{"compound": "InSb (indium antimonide)", "system": "under uniaxial strain of +1.2% in the [110] direction", "experiment": "unstrained InSb (zincblende, F-43m): highest zone-centre phonon = 179.6 cm⁻¹ (300 K, polarized micro-Raman)", "method": "r2SCAN", "remark": "without LO-TO splitting", "highest phonon wavenumber at q = 0 (without LO–TO splitting) [cm^-1]": 173}
{"compound": "RbMoSeO6", "space_group": "P312", "system": "+3% uniaxial strain along [11-20]", "method": "OFR2", "N(E) within ~0.2 eV of EF [states/eV per atom]": 0.194, "strain energy per atom [meV/atom]": 3.832, "uniaxial stress (+ tensile, − compressive) [GPa]": 3.122}
{"compound": "V-Co-Al compound VCo3Al2", "space_group": "P4/mmm", "system": "in the unit cell of ZrCo3Al2", "method": "r2SCAN", "N(E) within ~0.2 eV of EF [states/eV per atom]": 0.568, "spin polarization ratio near the Fermi energy [%]": 60.79, "largest local spin magnetic moment μ_spin [Bohr magnetons]": 1.258}
{"compound": "Al3PAs2", "space_group": "I-4m2", "system": "(001) biaxial strain, ε = -2%", "method": "PBEsol+D3", "strain energy per atom [meV/atom]": 6.416, "avg. in-plane stress (+ = tension) [GPa]": -2.402}
{"compound": "SrGaAlTeSe3", "space_group": "Aem2", "system": "on the lattice of SrInAlTeSe3", "method": "r2SCAN", "remark": "without LO-TO splitting", "highest phonon wavenumber at q = 0 (without LO–TO splitting) [cm^-1]": 377}
{"compound": "Ba-Ca-Au compound Ba2CaAu", "space_group": "P4/mmm", "method": "r2SCAN", "E_f [eV atom⁻¹]": -0.39}
{"compound": "Ba2SnPb3O6", "space_group": "P1", "method": "LAK", "remark": "doubtful: it includes the strain energy of another functional's geometry", "E_mix (ref. BaSn2O3 and BaPb2O3, both C2/c) [meV/atom]": -6.653}
{"compound": "L12 Ru3Nb", "system": "under uniaxial strain of -1% in the [001] direction", "method": "PET-OMAD-S (machine-learned potential)", "average volume per atom [Å^3/atom]": 14.2}
{"compound": "CdSn2ZnO4 (cadmium tin zinc oxide)", "space_group": "Pm", "method": "MACE-MPA-0 (machine-learned potential)", "E_f [eV atom⁻¹]": -1.33}
{"compound": "Mn-Mo-W compound Mn6Mo2W", "space_group": "Fmmm", "method": "r2SCAN", "remark": "doubtful", "net magnetic moment μ [μB per atom]": 1.64}
{"compound": "Ag-Ir-Cu-Al compound AgIr2CuAl4", "space_group": "P4mm", "method": "MS-PBEl", "N(E) within ~0.2 eV of EF [states/eV per atom]": 0.256}
{"compound": "BaMgLa2O5", "space_group": "Immm", "method": "OFR2", "average volume per atom [Å^3/atom]": 15.2}
{"compound": "CdSeO4", "space_group": "Pmn2_1", "experiment": "CdSeO4 (phase not stated): formation enthalpy = -151.3 kcal/mol (298 K)", "method": "HSE06", "remark": "doubtful: it includes the strain energy of another functional's geometry", "E_f [eV atom⁻¹]": -0.90}
{"compound": "rhombohedral Bi2Te3", "system": "-3.6% strain along [1-100], no Poisson relaxation", "experiment": "unstrained Bi2Te3 (trigonal, R-3m): band gap = 0.13 eV", "method": "rVV10", "calculated VBM–CBM gap [eV]": 0.19}
{"compound": "Ge2TeSe4S2", "space_group": "C2", "system": "under uniaxial strain of -1% in the [010] direction", "method": "rVV10", "average volume per atom [Å^3/atom]": 24.5}
{"compound": "Pt-Pd-Mg compound Pt2Pd2Mg", "space_group": "Immm", "method": "HSE06", "average volume per atom [Å^3/atom]": 15.2}
{"compound": "La-Mg-Ga compound La4Mg3Ga", "space_group": "R-3m", "system": "+3% strain along [1-100], no Poisson relaxation", "method": "PBEsol", "lowest zone-centre optic mode frequency (negative when imaginary) [cm^-1]": 60.24}
{"compound": "LuY2N3 (lutetium yttrium nitride)", "space_group": "Imm2", "method": "PBEsol", "average volume per atom [Å^3/atom]": 17.3}
{"compound": "Ba2SnO4 (barium tin oxide)", "space_group": "Pbam", "experiment": "Ba2SnO4 (I4/mmm): volume = 16.17 Å³/atom (diffraction)", "method": "PBEsol", "average volume per atom [Å^3/atom]": 16.6}
{"compound": "KRbTe (potassium rubidium telluride)", "space_group": "F-43m", "method": "HSE06", "calculated VBM–CBM gap [eV]": 2.78}
{"compound": "Sr6AuN (strontium gold nitride)", "space_group": "C2/m", "method": "r2SCAN+D3(BJ)", "E_f [eV atom⁻¹]": -0.43}
{"compound": "La2NbVO8 (lanthanum niobium vanadium oxide)", "space_group": "I-4m2", "method": "PET-OMat-S (machine-learned potential)", "polycrystalline shear wave velocity [km s⁻¹]": 2.710, "θD from the mean sound velocity [K]": 358.2}
{"compound": "MoWSi2C4", "space_group": "P3m1", "system": "under uniaxial strain of +1% in the [0001] direction", "method": "PBEsol", "average volume per atom [Å^3/atom]": 11.4}
{"compound": "hexagonal LiO", "space_group": "P6_3/mmc", "system": "(10-10) biaxial strain, ε = -0.8%", "experiment": "unstrained LiO (P63/mmc): optical gap = 3.0 eV (powder, 295 K, UV/Vis diffuse reflectance)", "method": "r2SCAN", "calculated VBM–CBM gap [eV]": 2.80}
{"compound": "Ta-V-Mo compound TaV3Mo4", "space_group": "Pmmm", "method": "MS0", "N(E) within ~0.2 eV of EF [states/eV per atom]": 0.677}
{"compound": "NbIr", "space_group": "P4/mmm", "system": "-0.8% biaxial strain in the (110) plane", "method": "PET-OMAD-S (machine-learned potential)", "remark": "without LO-TO splitting", "highest phonon wavenumber at q = 0 (without LO–TO splitting) [cm^-1]": 209}
{"compound": "δ-Pd2Al3", "space_group": "P-3m1", "system": "+1% biaxial strain in the (11-20) plane", "method": "PBEsol", "lowest zone-centre optic mode frequency (negative when imaginary) [cm^-1]": 140.7}
{"compound": "In4AlPSb4", "space_group": "R3m", "method": "HSE06", "average volume per atom [Å^3/atom]": 31.9}
{"compound": "t-HfO2", "system": "(100) biaxial strain, ε = -2.4%", "experiment": "unstrained HfO2 (phase not stated): smallest direct gap = 5.9 eV", "method": "revTPSS", "calculated direct gap Eg,dir [eV]": 4.603}
{"compound": "Ni5InTe (nickel indium telluride)", "space_group": "P4/mmm", "method": "PBEsol", "E_f [eV atom⁻¹]": -0.06}
{"compound": "YNbO4 (yttrium niobium oxide)", "space_group": "F-43m", "method": "HSE06", "lowest zone-centre optic mode frequency (negative when imaginary) [cm^-1]": 57.24}
{"compound": "InBiS", "space_group": "P21/m", "method": "LDA", "average volume per atom [Å^3/atom]": 27.5}